Calculated properties

crystal, symmetry, functional, result, lab value
LaMg6Zn6, Immm, r2SCAN meta-GGA, Drude plasma energy 4.8 eV; square root of the mean-square Fermi velocity 0.81 ×10⁶ m/s; logarithmic average phonon frequency ω_log 15 meV; Allen–Dynes root-mean-square phonon frequency ω2 19 meV; λ⟨(ħω)²⟩ 88 meV²; median phonon energy weighted by α²F(ω)/ω 13 meV, -
Y3AlN, Pm-3m, r2SCAN meta-GGA, Drude plasma energy 3.2 eV; square root of the mean-square Fermi velocity 0.47 ×10⁶ m/s; logarithmic average phonon frequency ω_log 21 meV; Allen–Dynes root-mean-square phonon frequency ω2 27 meV; λ⟨(ħω)²⟩ 160 meV²; median phonon energy weighted by α²F(ω)/ω 19 meV, -
Pd5AgP (palladium silver phosphide), "P4/mmm, tetragonal", r2SCAN meta-GGA, Drude plasma energy 5.0 eV; square root of the mean-square Fermi velocity 0.62 ×10⁶ m/s; logarithmic average phonon frequency ω_log 14 meV; Allen–Dynes root-mean-square phonon frequency ω2 19 meV; λ⟨(ħω)²⟩ 75 meV²; median phonon energy weighted by α²F(ω)/ω 14 meV, -
La-Pt-Ag-Al compound LaPtAgAl2, "P4/nmm, tetragonal", r2SCAN meta-GGA, ωp (E ∥ a) 5.1 eV; Drude plasma energy ħω_p in the c direction 2.9 eV, -
Zr3AlC, Cmcm, r2SCAN meta-GGA, Drude plasma energy 3.8 eV; square root of the mean-square Fermi velocity 0.39 ×10⁶ m/s; Fermi-level density of states g(EF) summed over spin 0.64 per eV per atom; electron-phonon interaction constant λel-ph 0.41; electron–phonon transport coupling constant λtr 0.50; λtr-weighted median phonon energy 20 meV, -
Li-Al compound Li3Al2, "R-3m, rhombohedral", r2SCAN meta-GGA, ωp (E ∥ a) 5.4 eV; Drude plasma energy ħω_p in the c direction 5.2 eV, -
Pd-Ag compound PdAg7, "Fm-3m, cubic", r2SCAN meta-GGA, Drude plasma energy 6.6 eV; square root of the mean-square Fermi velocity 1.21 ×10⁶ m/s; logarithmic average phonon frequency ω_log 12 meV; Allen–Dynes root-mean-square phonon frequency ω2 14 meV; λ⟨(ħω)²⟩ 18 meV²; median phonon energy weighted by α²F(ω)/ω 14 meV, -
W2C, Pbcn, r2SCAN meta-GGA, Drude plasma energy 5.1 eV; square root of the mean-square Fermi velocity 0.51 ×10⁶ m/s; logarithmic average phonon frequency ω_log 18 meV; Allen–Dynes root-mean-square phonon frequency ω2 32 meV; λ⟨(ħω)²⟩ 770 meV²; median phonon energy weighted by α²F(ω)/ω 16 meV, -
Y-Au-Al compound YAuAl3, "I4mm, tetragonal", PBEsol + SOC, Drude plasma energy 4.0 eV; square root of the mean-square Fermi velocity 0.71 ×10⁶ m/s; Fermi-level density of states g(EF) summed over spin 0.23 per eV per atom; electron-phonon interaction constant λel-ph 0.24; electron–phonon transport coupling constant λtr 0.25; λtr-weighted median phonon energy 12 meV, -
La-Rh compound La7Rh3, "P63mc, hexagonal", r2SCAN meta-GGA, Drude plasma energy 1.9 eV; square root of the mean-square Fermi velocity 0.21 ×10⁶ m/s; logarithmic average phonon frequency ω_log 7.1 meV; Allen–Dynes root-mean-square phonon frequency ω2 8.4 meV; λ⟨(ħω)²⟩ 61 meV²; median phonon energy weighted by α²F(ω)/ω 7.2 meV, -
La-Pt compound LaPt5, "P6/mmm, hexagonal", r2SCAN meta-GGA, ωp (E ∥ a) 4.2 eV; Drude plasma energy ħω_p in the c direction 6.2 eV, -
LaPd2Ge2 (lanthanum palladium germanide), "I4/mmm, tetragonal", r2SCAN meta-GGA, Drude plasma energy 5.2 eV; square root of the mean-square Fermi velocity 0.62 ×10⁶ m/s; Fermi-level density of states g(EF) summed over spin 0.51 per eV per atom; electron-phonon interaction constant λel-ph 0.67; electron–phonon transport coupling constant λtr 0.70; λtr-weighted median phonon energy 8.1 meV, "electron–phonon coupling constant 0.45 (polycrystal, by McMillan's formula, McMillan formula from Tc and calorimetric Debye temperature)"